Simulation summary

Calculations on UPdSb2 [P4/nmm, #129] (+3% (001) biaxial strain) with HSE12s yield a computed Eg of 0.00 eV.
Calculations on Os9O10 [P-1, #2] with MACE-MPA-0 (machine-learned potential) yield a volume per atom of 11.9 A^3/atom.
With hybrid DFT (HSE06), we obtain for δ-Al3Ni2 (+4.5% shear deformation between [1-100] and [11-20]) a computed Eg of 0.00 eV.
Calculations on PtPd2Cu9 [I4/mmm, #139] (ordered I4/mmm structure with 67% unlike-atom pairs) with MACE-MPA-0 (machine-learned potential) yield a transverse wave speed cT in a polycrystalline solid of 2.340 km s⁻¹ and an elastic Debye temperature θD of 332.6 K.
Calculations on Pb2AlBiO6 [Fm-3m, #225] (using the Ba2AlBiO6 cell parameters) with DFT (r2SCAN) yield a computed Eg of 0.15 eV.
With BEEF-vdW, we obtain for ordered Bi2Se1.5Te1.5 [R3m, #160] (+0.8% uniaxial deformation along [11-20]) a computed smallest valence-to-conduction band gap at the same k-point of 0.409 eV.
Calculations on ordered Mg0.625Zn0.375S [Pm, #6] with DFT (r2SCAN) yield a directional harmonic mean hole mass ⟨1/mh*⟩⁻¹ of 0.652 m0.
With DFT (r2SCAN), we obtain for Mo4Rh8Co3Ni [Cm, #8] (-1% (010) biaxial strain) (remark: doubtful) a volume per atom of 13.2 A^3/atom.
With DFT-PBEsol, we obtain for PuGa [Pm-3m, #221] (remark: doubtful) a formation enthalpy of -0.37 eV per atom.
In the lab, V3Ir (Pm-3n) shows a volume of 13.70 Å³/atom (diffraction). Calculations on A15 V3Ir with DFT-PBEsol yield a volume per atom of 13.3 A^3/atom.
With DFT-PBEsol, we obtain for Zr2PdAuGa2 [P3m1, #156] (ordered P3m1 structure with 50% unlike-atom pairs) a volume per atom of 17.2 A^3/atom.
Calculations on PbTi2SnO6 [Amm2, #38] with DFT-PBEsol (remark: doubtful) yield an average electron effective mass of 1.09 m0.